Computed values

1. stannite Ag2ZnSiS4: r2SCAN calculated smallest direct gap 1.791 eV [experimental value: Ag2ZnSiS4 (Pc): optical gap 3.28 eV (at an unstated temperature, by diffuse reflectance spectroscopy)]
2. Sc2CdGa (Fm-3m), on the lattice of Sc2ZnGa: LDA calculated band gap 0.00 eV
3. L12 Mn3Ge (Pm-3m): PBEsol net magnetic moment 1.25 μB per atom [experimental value: Mn3Ge (D0_22, I4/mmm): saturation moment per atom 0.23 μB (298 K, composition Mn3.4Ge)]
4. LaCuO3 (R-3c, No. 167): PBEsol density of states within about 0.4 eV of the Fermi level 0.263 states/eV per atom
5. Ag3SO4F (P-43m): HISS volume 14.1 Å³ per atom
6. reidite (zirconium silicate) (I41/a, No. 88), +1.6% biaxial strain in the (001) plane: HSE06 (remark: without LO-TO splitting) highest zone-center phonon frequency 866 cm⁻¹ [experimental value: unstrained ZrSiO4 (I41/a): highest zone-centre phonon 887 cm⁻¹ (298 K, Raman)]
7. PtCuNi2 (P4/mmm, No. 123): HSE06 volume 12.8 Å³ per atom
8. Hg3Cd5S5Se3 (P3m1, No. 156): PET-MAD-S 1.6 (machine-learned potential) volume 26.9 Å³ per atom
9. Mg3BiClI2 (Pm, No. 6): PBEsol (remark: doubtful) static dielectric constant 8.8
10. In2GaAlP4 (Cm, No. 8), -3.6% biaxial strain in the (100) plane, other dimensions held: HSE06 calculated band gap 1.72 eV [experimental value: unstrained Al0.25Ga0.25In0.5P (alloy, F-43m): band gap 2.25 eV (disordered alloy, at direct-indirect crossover composition)]
11. Cd2MgHg2ZnS6 (Cm, No. 8), -1% biaxial strain in the (001) plane: PBEsol (remark: without LO-TO splitting) highest zone-center phonon frequency 359 cm⁻¹
12. SrAg2Se2 (P-3m1, No. 164): r2SCAN hole mass (harmonic mean over directions) 0.303 m_e, shear modulus (Hill average) 18.64 GPa, Young's modulus (Hill average) 50.05 GPa, elastic constant C11 85.12 GPa, elastic constant C12 38.79 GPa
13. Sn2Ge2STe3 (R3m, No. 160): LDA calculated band gap 0.39 eV
14. Cd2SnSeS3 (Cm): PBEsol mean electron effective mass 0.18 electron masses
15. CaAgN (P42/mmc, No. 131): PBEsol (remark: without LO-TO splitting) highest zone-center phonon frequency 754 cm⁻¹
16. Ti2MoNbC4 (P4mm, No. 99): PBEsol bulk modulus 303 GPa